DFT results

Crystal & Symmetry & System & Functional & Pourbaix decomposition energy at pH 7 and 1.23 V [eV per atom] & Proportion of atoms other than O and H forming aqueous or gaseous species at 1.23 V and pH 7 [%] & Pilling–Bedworth ratio for the O-containing solids formed at pH 7 and 1.23 V \\
\hline
Fe2Co3Si & P-3m1 & pH: 7 & a Pourbaix diagram (r2SCAN, with tabulated energies of ions and oxides) & 3.84 & 17 & 2.1 \\
CaAu3Si & P4/nmm & pH: 7 & a Pourbaix diagram (r2SCAN, with tabulated energies of ions and oxides) & 2.79 & 40 & 0.0 \\
Ti5Si4 & P41212 & pH: 7 & a Pourbaix diagram (r2SCAN, with tabulated energies of ions and oxides) & 8.30 & 44 & 1.1 \\
Sr2ZnAl & Amm2 & pH: 7 & a Pourbaix diagram (r2SCAN, with tabulated energies of ions and oxides) & 6.68 & 62 & 0.3 \\
La3Sn7 & Cmmm & pH: 7 & a Pourbaix diagram (r2SCAN, with tabulated energies of ions and oxides) & 6.05 & 30 & 0.9 \\
KBa2Nb3O9 & P-3m1 & pH: 7 & a Pourbaix diagram (r2SCAN, with tabulated energies of ions and oxides) & 0.29 & 50 & 0.6 \\
Sr4Nb3O10 & I4/mmm & pH: 7 & a Pourbaix diagram (r2SCAN, with tabulated energies of ions and oxides) & 0.54 & 46 & 0.7 \\
Ti4NiC2 & Cmcm & pH: 7 & a Pourbaix diagram (r2SCAN, with tabulated energies of ions and oxides) & 6.15 & 43 & 1.4 \\
MgZr2Ga2 & P4/mbm & pH: 7 & a Pourbaix diagram (r2SCAN, with tabulated energies of ions and oxides) & 7.16 & 20 & 1.3 \\
Heusler Cu2ZrAl & Fm-3m & pH: 7 & a Pourbaix diagram (r2SCAN, with tabulated energies of ions and oxides) & 5.05 & 0.00 & 2.1 \\
Sn2O3 & R-3 & pH: 7 & a Pourbaix diagram (r2SCAN, with tabulated energies of ions and oxides) & 0.60 & 0.00 & 0.8 \\
Nd2BiO2 & I4/mmm & pH: 7 & a Pourbaix diagram (r2SCAN, with tabulated energies of ions and oxides) & 1.64 & 67 & 0.4 \\
FeCo2 & I4/mmm & pH: 7 & a Pourbaix diagram (r2SCAN, with tabulated energies of ions and oxides) & 3.00 & 0.00 & 2.5 \\
Fe2Co3Al & P-3m1 & pH: 7 & a Pourbaix diagram (r2SCAN, with tabulated energies of ions and oxides) & 3.71 & 0.00 & 2.7 \\
TiWCu & P4/nmm & pH: 7 & a Pourbaix diagram (r2SCAN, with tabulated energies of ions and oxides) & 6.13 & 33 & 1.2 \\
TiTa5C6 & C2/m & pH: 7 & a Pourbaix diagram (r2SCAN, with tabulated energies of ions and oxides) & 6.32 & 50 & 1.8 \\
Mg2Pd3In3 & R-3m & pH: 7 & a Pourbaix diagram (r2SCAN, with tabulated energies of ions and oxides) & 3.11 & 25 & 1.7 \\